DFT results

Sc₃ZrAu₂ (P4/mmm) | r2SCAN | density of states within about 0.2 eV of the Fermi level: 0.791 states/eV per atom
HfSnPtSe6 (P3m1), on the lattice of HfSnPtS6 | LDA | density of states within about 0.2 eV of the Fermi level: 0.159 states/eV per atom
Pt (Fm3̄m), under uniaxial strain of -2.4% in the [001] direction | LDA | density of states within about 0.2 eV of the Fermi level: 1.827 states/eV per atom | mean Fermi velocity: 4.196 10⁵ m/s
Ni₃P₂ (P4/mbm), under an applied pressure of 6 GPa | LDA | density of states within about 0.2 eV of the Fermi level: 0.258 states/eV per atom
Bi₂RuFeO₆ (P4/mmm), under an applied pressure of 20 GPa | r2SCAN | density of states within about 0.2 eV of the Fermi level: 0.251 states/eV per atom | spin polarisation near the Fermi level: -46.01 % | largest spin moment on one atom: 3.860 μB
Y3SiN (Pm-3m) | HSE06 | density of states within about 0.2 eV of the Fermi level: 0.439 states/eV per atom
HgTe (P6₃/mmc), under an applied pressure of 1 GPa | HISS (remark: doubtful: it relaxed to a cell whose proportions differ from the given one's by over 8%) | density of states within about 0.2 eV of the Fermi level: 0.115 states/eV per atom
Fe4Ga3Ge (R3) | HSE06 | density of states within about 0.2 eV of the Fermi level: 0.292 states/eV per atom | spin polarisation near the Fermi level: -19.32 % | largest spin moment on one atom: 2.695 μB
Zr2Ru3PtSi2Ge (Amm2) | r2SCAN (remark: doubtful: the average over energy may be far from the value at the Fermi level itself, and can even change the other way) | density of states within about 0.2 eV of the Fermi level: 0.549 states/eV per atom
NpP (Pm-3m) | r2SCAN | density of states within about 0.2 eV of the Fermi level: 1.019 states/eV per atom | mean Fermi velocity: 3.369 10⁵ m/s | spin polarisation near the Fermi level: 89.78 % | largest spin moment on one atom: 3.654 μB; vs experimental value: NpP (Fm-3m): ordered moment 2.2 μB (for Np)
tetragonal MoGe₂, under uniaxial strain of +3% in the [100] direction | TASK | density of states within about 0.2 eV of the Fermi level: 0.134 states/eV per atom
NiAs-type IrSb | TM | density of states within about 0.2 eV of the Fermi level: 0.449 states/eV per atom | mean Fermi velocity: 7.787 10⁵ m/s